[DFT (PBEsol)] hexagonal GdGa2 (P6/mmm), (10-11)-oriented surface, 10.8 Å thick: density of states within about 0.2 eV of the Fermi energy = 0.558 states/eV per atom, spin polarization P close to the Fermi level = -11.39 %, maximum site-projected spin moment = 7.043 Bohr magnetons
[WC] monoclinic CdHg2S3 (Cc), point defect Br_S (site 3 of 3), substitution level 1/18 (remark: doubtful: it includes the strain energy of another functional's geometry): substitutional energy = 0.10 eV
[DFT-LDA] rhombohedral BaAl2B2O7 (R32): calculated band gap E_g = 4.56 eV; vs expt.: optical gap = 6.19 eV
[HSE06 hybrid DFT] CsOsF6 (R-3m): onset energy of strong light absorption (abs. coeff. 10/μm) = 6.253 eV, optical reflectance for 589 nm light = 4.965 %, index of refraction n for 589 nm light = 1.573, extinction coefficient k at 589 nm = 0.000, index of refraction n for 193 nm light = 2.749, extinction coefficient k at 193 nm = 0.693
[rev-vdW-DF2] Zr2AsN, (110) film, about 8 Å thick ({100} on the underlying cubic axes): workfunction = 3.76 eV
[r2SCAN+SOC] monoclinic Ir3Cu4Al3 (P2/m), (1 0 0)-oriented surface, 11.3 Å thick (remark: doubtful: it includes the strain energy of another functional's geometry): surface energy σ = 1.92 J/m^2
[DFT (PBEsol)] tetragonal Ba2Au5Ge3 (P-4m2), neutral point defect V_Au (site 3 of 4), 30-atom cell, chemical potentials of the pure elements: ΔE_f = 1.11 eV
[r2SCAN meta-GGA] MnFe5Pt2Ni8 (P1): net magnetic moment μ = 1.55 μB/atom
[DFT (PBEsol)] CaScAu4 (P4/mmm), (101) surface, 13.3 Å film: density of states within about 0.2 eV of the Fermi energy = 0.493 states/eV per atom
[HSE06 hybrid DFT] hexagonal HfAuAl (P-6m2), (11-20)-oriented surface, 4.4 Å thick: density of states within about 0.2 eV of the Fermi energy = 0.609 states/eV per atom
[DFT (PBEsol)] monoclinic YAg5Al7 (C2), point defect Cd_Al (next to 6 Ag, 7 Al and 1 Y), substitution level 1/14: substitutional energy = 0.06 eV
[HSE06 hybrid DFT] tetragonal LaRhSn3 (I4mm), (1 0 0)-oriented surface, 4.7 Å thick (remark: doubtful): density of states within about 0.2 eV of the Fermi energy = 0.647 states/eV per atom
[DFT (PBEsol)] monoclinic NiAg5Cu6Sn4 (Pm): a-axis lattice constant = 4.814 angstrom, lattice parameter b = 4.439 angstrom, c = 11.68 angstrom
[vdW-DF-cx] Sc2NiGa, (110) slab, thickness: approx. 9 Å, indexing: ordered cell: workfunction = 3.81 eV
[HSE06 hybrid DFT] hexagonal ZrIr3B4 (P63/m), point defect O_B (6-fold site), substitution level 1/16: density of states within about 0.4 eV of the Fermi energy = 0.159 states/eV per atom
[revTPSS] ScAsO4 (Cmcm): average electron effective mass = 0.77 m_e
[DFT-LDA] monoclinic In2Ga2S5Se (C2), (1 0 0)-oriented surface, 13.9 Å thick (remark: doubtful: it includes the strain energy of another functional's geometry): surface energy σ = 0.43 J/m^2
[BLYP] monoclinic ordered Zn0.625Cd0.375S (Cm): m_h* (harmonic average over directions) = 0.439 m_e
[r2SCAN meta-GGA] tetragonal Nb5Al3 (I4/mcm), (1 0 1)-oriented surface, 4.5 Å thick: avg. NN distance r_NN = 2.650 angstrom, slab thickness between the outermost nuclei = 3.087 angstrom, minimum nearest-neighbour distance = 2.431 angstrom
[r2SCAN+D3(BJ)] monoclinic ordered Sr0.2Ca0.8S (C2/m), (1 0 0)-oriented surface, 11.6 Å thick: E_vac − E_CBM = 2.77 eV
[HSE06 hybrid DFT] monoclinic NaCdSbS3 (C2/c), neutral point defect V_Cd (site 1 of 2), calculated in a cell of 24 atoms: calculated widest gap in the density of states around E_F = 1.589 eV, calculated energy gap between occupied and unoccupied states = 0.000 eV
[MS1] α-cristobalite germanium oxide (P41212), neutral point defect V_Ge, calculated in a cell of 24 atoms: net spin magnetisation per cell = 4 Bohr magnetons, maximum site-projected spin moment = 0.857 Bohr magnetons
[MACE-MPA-0 (machine-learned potential)] tetragonal ZrCo2Zn (P4/mmm), neutral point defect Zr_Zn, 32-atom cell, chemical potentials of the pure elements: ΔE_f = -0.13 eV
[DFT (PBEsol)] Pt2Cu, (001) film, about 11 Å thick, with Pd for the outermost Pt: workfunction = 5.24 eV
[DFT (PBEsol)] InSn2Te3 (P-3m1), (11-20) surface, 8.8 Å film: surface energy σ = 0.32 J/m^2
[HSE06@PBE] LaYTa2O8 (C2), Nb substituting for Ta (site 1 of 2), 1 in 4: calculated widest gap in the density of states around E_F = 5.802 eV, calculated energy gap between occupied and unoccupied states = 5.802 eV
[DFT (PBEsol)] tetragonal FeNi5Ga2 (I4/mmm), (1 0 0)-oriented surface, 5.5 Å thick: surface energy σ = 1.98 J/m^2
[HSE06 hybrid DFT] tetragonal CuBO2 (I-42d), (1 1 0)-oriented surface, 6.1 Å thick: calculated band gap E_g = 3.38 eV
[HSEsol] Se (Cmcm): calculated band gap E_g = 0.00 eV; vs expt.: Se (hexagonal tellurium structure): band gap = 1.8 eV (298 K)
[HSE06 hybrid DFT] monoclinic Ag2SeO3 (silver selenite) (P21/c), point defect Ga_Se, substitution level 1/8: a-axis lattice constant = 4.971 angstrom, lattice parameter b = 10.36 angstrom, c = 7.199 angstrom, average distance from the impurity site to the 3 nearest atoms = 1.831 angstrom, ΔV/V (per-atom volumes) = -0.641 %
[r2SCAN meta-GGA] tetragonal Ti3WAl2 (P4/mmm): a-axis lattice constant = 3.235 angstrom, c = 9.226 angstrom
[DFT (PBEsol)] tetragonal Cr2As (P4/nmm), (1 0 0)-oriented surface, 10.5 Å thick (remark: doubtful): surface energy σ = 2.04 J/m^2